DFT results

| Formula | Symmetry | Case | Theory | Calculated band-gap energy [eV] | lab value |
|---|---|---|---|---|---|
| Au2 In1 Sb2 Sn1 | R3m, #160 | [0001] axis strained uniaxially by +0.75% | PBE+D3(BJ) | 0.0 | - |
| MoAs | P63/mmc | - | GGA-PBEsol | 0.0 | - |
| TaSi5C3Ge3 | Cm | - | r²SCAN | 0.0 | - |
| 2H-MoTe2 | P6_3/mmc, #194 | [11-20] axis strained uniaxially by -1% | rev-vdW-DF2 | 0.7 | unstrained MoTe2 (2H hexagonal, P63/mmc): band gap 0.83 eV |
| Al1 Ga2 N3 | P3m1, #156 | P = 3 GPa | GLLB-SC | 3.7 | Al1 Ga2 N3 (alloy, P63mc): band gap 4.09 eV (film, photoluminescence peak) |
| alpha-LiAlO2 | - | -0.5% equibiaxial strain in (0001) | HSE06@PBE | 8.5 | - |
| Al2GeSiO7 | Cm | +1% biaxial strain in the (001) plane, other dimensions held | HSE06@PBE | 5.2 | - |
| C1 Ca1 F1 K1 O3 | P-6m2, #187 | -1% equibiaxial strain in (0001) | HSE06@PBE | 6.2 | - |